BaPt5 [P6/mmm, No. 191], -1.5% biaxial strain in the (0001) plane | LAK | calculated electronic band gap: 0.00 eV
InAlN2 [P4/mmm] | HSEsol | calculated electronic band gap: 2.42 eV; vs expt.: Al0.5In0.5N (alloy, wurtzite, P63mc): optical gap 2.56 eV (film, sputtered on sapphire, degenerate n-type 10^20-10^21 cm-3, Burstein-Moss shifted)
tetragonal lithium metaborate, -1.5% uniaxial strain along [001], other dimensions held | PBE+D3(BJ) | calculated electronic band gap: 7.46 eV; vs expt.: unstrained LiBO2 (P21/c): optical gap 7.56 eV (vacuum-UV transmission cutoff)
CsKBrI [P4mm], +1% biaxial strain in the (100) plane | HSE06@PBE | calculated electronic band gap: 4.95 eV
cubic caesium germanium iodide | PBEsol0 | calculated electronic band gap: 1.52 eV; vs expt.: CsGeI3 (R3m): band gap 1.6 eV
K3HI2 [P4/mmm, No. 123] | PBE+D3 | calculated electronic band gap: 3.34 eV
VSnSe4, sheet, +2% uniaxial strain in its plane, at right angles to a shortest lattice vector, other dimensions held | DFT (r2SCAN) | calculated electronic band gap: 0.00 eV
calcium magnesium silicide [Pnma, No. 62], -1.5% biaxial strain in the (001) plane | DFT (r2SCAN) (remark: doubtful: so small a gap may close between the k-points) | calculated electronic band gap: 0.03 eV; vs expt.: unstrained CaMgSi (Pnma): band gap 0.26 eV (photoemission)
antimony(III) fluoride [Pnma, No. 62] | DFT (PBE) | calculated electronic band gap: 4.92 eV; vs expt.: SbF3 (Ama2): optical gap 4.3 eV (UV-vis-NIR absorption edge)
rutile stannic oxide | PBE0@PBE | calculated electronic band gap: 3.40 eV; vs expt.: band gap 3.6 eV (tetragonal)
Sc3RuIr2P3 [Amm2, No. 38], +2% biaxial strain in the (010) plane, other dimensions held | rVV10 | calculated electronic band gap: 0.00 eV
cesium tetrahydroaluminate [I-4m2, No. 119] | hybrid DFT (HSE06) | calculated electronic band gap: 5.63 eV